DFT results

Task: estimate the PET-OMAD-S (machine-learned potential) result for AlGa5In2N8 (space group No. 156) (under biaxial strain of +1.6% in the (0001) plane).
Answer: volume per atom 12.5 Å³ per atom

In experiments on unstrained MnGeO3 (orthopyroxene (enstatite type), Pbca), the density is 4.777 g/cm³ (X-ray lattice constants).
Task: estimate the DFT (PBE) result for MnGeO3 (space group No. 161) (under biaxial strain of -1.2% in the (0001) plane).
Answer: lattice parameter a 5.135 Å, c-axis length 13.45 Å, density 5.694 g/cc, mean nearest-neighbour distance 1.935 Å, minimum first-shell distance around O 1.901 Å and longest O bond length in the first coordination shell 2.295 Å

Q: What does DFT (PBE) give for MgPb4S4Se (space group No. 8)?
A: The volume per atom is 26.3 Å³ per atom.

Q: What does DFT-LDA give for VHfO4 (space group No. 4) (non-spin-polarized) (remark: doubtful: it includes the strain energy of another functional's geometry)?
A: The ΔE with respect to the FM-initialized state is 96.30 meV per V atom.

Q: What does DFT-LDA give for HgPbSSe (space group No. 156)?
A: The electron effective mass m* is 0.13 m₀.

Task: estimate the DFT (PBEsol) result for SbPbS2 (space group No. 194).
Answer: volume per atom 26.3 Å³ per atom

Task: estimate the DFT (PBE) result for PdIrMn2 (space group No. 12) (under biaxial strain of +1% in the (001) plane).
Answer: total magnetic moment per atom 0.00 Bohr magnetons per atom

Task: estimate the GLLB-SC result for TiZrHf2S8 (space group No. 111) (under 5 GPa) (remark: doubtful).
Answer: electron effective mass m* 0.72 m₀

Q: What does r2SCAN meta-GGA give for PtCu2Al3 (space group Fmm2) (at 1.5 GPa)?
A: The longest Al bond length in the first coordination shell is 3.260 Å and the relative volume change is -1.060 %.

Task: estimate the DFT (PBEsol) result for TiMoC2 (space group No. 166).
Answer: D(E) averaged from about 0.2 eV below to about 0.2 eV above E_F 0.342 states/eV per atom and mean Fermi velocity ⟨v_F⟩ 5.129 10⁵ m/s

Q: What does DFT-LDA give for rutile HfO2 ((001) biaxial strain, ε_∥ = +3%, ε_⊥ = 0)?
A: The elastic strain energy is 32.78 meV atom⁻¹ and the half-trace of the in-plane stress tensor (compression negative) is 13.46 GPa.

Task: estimate the SevenNet-l3i5 (machine-learned potential) result for CrHfBa2O6 (space group No. 123).
Answer: second-order elastic constant C44 84.96 GPa

Q: What does revPBE give for CaY2CrO6 (space group R-3)?
A: The theoretical bandgap is 0.00 eV.

Task: estimate the DFT (PBE) result for Ga4N3As (space group No. 8).
Answer: theoretical bandgap 0.00 eV

When unstrained BAs (zinc blende, F-43m) is measured, the highest zone-centre phonon is 698 cm⁻¹ (single crystal, 294 K, Raman spectroscopy).
Task: estimate the GFN1-xTB (tight binding) result for c-BAs (applied [001]–[110] shear of +3.38%) (remark: without LO-TO splitting).
Answer: highest phonon wavenumber at q = 0 (without LO–TO splitting) 720 cm^-1

Q: What does WC give for LiCu4PBi2 (space group No. 123)?
A: The D(E) averaged from about 0.2 eV below to about 0.2 eV above E_F is 0.317 states/eV per atom.

Q: What does PET-OMAD-S (machine-learned potential) give for CdZn2Te3 (space group P3m1)?
A: The volume per atom is 30.0 Å³ per atom.

Q: What does r2SCAN meta-GGA give for NiCuPt (space group No. 216) (remark: without LO-TO splitting)?
A: The highest phonon wavenumber at q = 0 (without LO–TO splitting) is 255 cm^-1.

Task: estimate the HSE06@PBE result for antifluorite Be2C ((110) biaxial strain, ε_∥ = +2.4%, ε_⊥ = 0).
Answer: theoretical bandgap 1.77 eV

Task: estimate the rev-vdW-DF2 result for MoSSe (space group No. 187) (uniaxial strain ∥ [11-20]: +2%).
Answer: volume per atom 19.3 Å³ per atom

Q: What does DFT (PBE) give for RuCo4Si10 (space group I4/mmm) (+2% biaxial strain in the (001) plane, other dimensions held)?
A: The theoretical bandgap is 0.00 eV.

Q: What does PBE+D4 give for Ga3As2Sb (space group No. 119)?
A: The volume per atom is 24.8 Å³ per atom.

Q: What does DFT (PBEsol) give for δ′-Al3Li (space group No. 221) (uniaxially strained by +1.5% along [111], zero transverse strain)?
A: The mean nearest-neighbour distance is 2.835 Å, the minimum first-shell distance around Li is 2.835 Å and the longest Li bond length in the first coordination shell is 2.863 Å.

Task: estimate the PBEsol+D3(BJ) result for β-Cu2P2O7 (space group No. 12) (under 12 GPa).
Answer: total magnetic moment per atom 0.17 Bohr magnetons per atom

Q: What does PBE+D3(BJ) give for SnMoS4 (space group P-6m2) (+0.75% biaxial strain in the (0001) plane)?
A: The elastic strain energy is 1.478 meV atom⁻¹ and the half-trace of the in-plane stress tensor (compression negative) is 1.740 GPa.

Q: What does PET-MAD-S 1.6 (machine-learned potential) give for TiNaRbF6 (space group No. 216) (remark: without LO-TO splitting)?
A: The highest phonon wavenumber at q = 0 (without LO–TO splitting) is 596 cm^-1.

Task: estimate the DFT-LDA result for GaMn2CrN (space group No. 123) (under biaxial strain of -3% in the (001) plane).
Answer: lattice parameter a 3.603 Å, c-axis length 7.523 Å, density 8.353 g/cc, mean nearest-neighbour distance 1.964 Å, minimum first-shell distance around Cr 1.801 Å and longest Cr bond length in the first coordination shell 1.801 Å

Task: estimate the DFT-LDA result for B4N3Sb (space group No. 44) (remark: doubtful: it includes the strain energy of another functional's geometry).
Answer: ΔE_f -0.07 eV/atom

Task: estimate the rev-vdW-DF2 result for SrSiS2F2 (space group No. 31).
Answer: density 2.978 g/cc, mean nearest-neighbour distance 2.002 Å, lattice parameter a 4.733 Å, b-axis length 8.529 Å, c-axis length 6.018 Å and average distance from the Sr site to its 7 nearest neighbors 2.954 Å

Q: What does PBEsol+SOC give for fluorite-type PtAl2 (space group Fm-3m) (+2% biaxial strain in the (001) plane, other dimensions held)?
A: The D(E) averaged from about 0.2 eV below to about 0.2 eV above E_F is 0.404 states/eV per atom and the mean Fermi velocity ⟨v_F⟩ is 9.281 10⁵ m/s.

Q: What does GW (G0W0 from PBE) give for AgF2H (space group No. 166)?
A: The theoretical minimum direct band gap is 4.803 eV.

Q: What does PBE+D3(BJ) give for ReMoTe4 (space group No. 187) (under 3 GPa)?
A: The volume per atom is 22.4 Å³ per atom.